DFT results

Compound & Space group & measured & Functional & Calculated bandgap energy [eV] \\
\hline
HgSO4 & No. 31 & band gap 4.13 eV (298 K, UV-Vis-NIR transmittance) & HSE06 & 3.22 \\